## Ge1 Sn4 (R-3m)
GGA-PBEsol results
bulk modulus B0: 45 GPa

## Hf1 O8 Si2 Sn1 (Imm2)
HSE06@PBE results
calculated direct gap Eg,dir: 4.842 eV

## As1 Er1 La1 P1 (R3m), +1.5% uniaxial strain along [0001], other dimensions held
GGA-PBE results
magnetization M: 0.71 μB/atom

## Ge1 Mg2 O2 Se2 (Cm), -1.5% uniaxial strain along [010]
GGA-PBEsol results
hole effective mass (harmonic mean over directions): 1.266 m_e
E(ε) − E(0): 1.317 meV/atom
axial stress under uniaxial loading (tensile positive): -1.289 GPa

## copper hafnium titanium antimonide (CuHfTiSb3) (Pmm2)
r²SCAN results
calculated VBM–CBM gap: 0.00 eV

## Cd4 S1 Se2 Te1 (P4mm)
rev-vdW-DF2 results
ΔHf: -0.43 eV/atom

## molybdenum tungsten sulfide (MoWS4) (P-6m2), -0.5% biaxial strain in the (0001) plane
PET-OMat-S+D3(BJ) (machine-learned potential) results
E(ε) − E(0): 0.806 meV/atom
avg. in-plane stress (+ = tension): -1.433 GPa

## Al2 As2 Ga1 P1 (Cm), -2.25% biaxial strain in the (001) plane, other dimensions held
HSE results
calculated direct gap Eg,dir: 2.177 eV

## spinel Sn3N4
HSE06@PBE results
calculated VBM–CBM gap: 1.21 eV
lab value: band gap 1.6 eV (powder, soft X-ray absorption and emission spectroscopy)

## C1 N1 Nb2 (P3m1), -2% uniaxial strain along [1-100]
GGA-PBE results
lattice parameter a: 3.254 Å
unit-cell parameter c: 5.855 Å
density: 6.453 g/cm3
mean nearest-neighbour (NN) spacing: 2.032 Å
shortest N–X distance (X in the first shell): 2.030 Å
largest N–ligand distance in the first coordination shell: 2.121 Å

## As1 Ga1 In3 P3 (Imm2), Imm2 order with 50% unlike pairs
GGA-PBEsol results
remark: doubtful: it includes the strain energy of another functional's geometry
configurational energy (Pm ordering taken as zero): -5.126 meV/atom

## anatase (TiO2), +2% uniaxial strain along [001]
rigid-ion Morse (force field) results
min. optical phonon freq. at Γ (imag. as negative): 234.7 cm^-1

## strontium manganese arsenide (SrMn2As2) (P-3m1), -2% biaxial strain in the (0001) plane
PET-OMat-S (machine-learned potential) results
remark: not the ground state
mean atomic volume: 20.6 Å³/atom

## As3 In5 P2 (Imm2), +1.5% biaxial strain in the (010) plane, other dimensions held
r²SCAN results
E(ε) − E(0): 5.409 meV/atom
avg. in-plane stress (+ = tension): 2.068 GPa

## Ge6 Si1 Sn1 (R3m), -1% biaxial strain in the (11-20) plane
PET-OMAD-S (machine-learned potential) results
E(ε) − E(0): 1.916 meV/atom
avg. in-plane stress (+ = tension): -1.284 GPa

## cobalt platinum nickel silicide (Co2PtNiSi4) (Pm), -1% biaxial strain in the (001) plane
GGA-PBEsol results
mean atomic volume: 12.3 Å³/atom